## monoclinic AlGaO3
LAK results
theoretical minimum direct energy gap: 4.658 eV
observed: AlGaO3 (alloy, R-3c): band gap 6.45 eV (film, XPS energy-loss onset)

## Al2LuLaO6 (#155)
GGA-PBE results
theoretical minimum direct energy gap: 4.881 eV